DFT results

* TiSnPtSe6 (P3m1), +2% uniaxial strain along [1-100]: r2SCAN+D3(BJ) mean atomic volume 23.4 Å^3/atom
* Co3PdPt2 (#38): DFT-r2SCAN mean atomic volume 13.2 Å^3/atom
* CuAuNiSn2 (P3m1): DFT-PBEsol mean atomic volume 17.3 Å^3/atom
* Al4GaInN2 (#187): DFT-HSE06 mean atomic volume 13.6 Å^3/atom
* CdO2S12Si4Sr4Zn (#81): r2SCAN+rVV10 mean atomic volume 22.6 Å^3/atom
* Cu2S4SiZn (#31), +4.5% uniaxial strain along [010]: DFT-PBEsol mean atomic volume 18.0 Å^3/atom [experiment: unstrained Cu2S4SiZn (Pmn21): volume = 18.26 Å³/atom (296 K, diffraction)]
* Al3Nb4 (#139), -1.5% biaxial strain in the (001) plane: DFT-r2SCAN mean atomic volume 17.1 Å^3/atom
* Al3As2Sb (#164), P3m1 order with 33% unlike pairs: SevenNet-0 (machine-learned potential) mean atomic volume 20.3 Å^3/atom
* AlFe2Si (#123): DFT-r2SCAN mean atomic volume 10.8 Å^3/atom
* Bi4Te3 (#166): r2SCAN+D3(BJ) mean atomic volume 35.0 Å^3/atom
* C28H32CdO9 (C2): rVV10 (remark: doubtful: the cell isn't fully relaxed) mean atomic volume 9.2 Å^3/atom [experiment: volume = 9.73 Å³/atom (295 K, diffraction)]
* IrMgSc2 (#123), +1% biaxial strain in the (110) plane: DFT-PBEsol mean atomic volume 20.2 Å^3/atom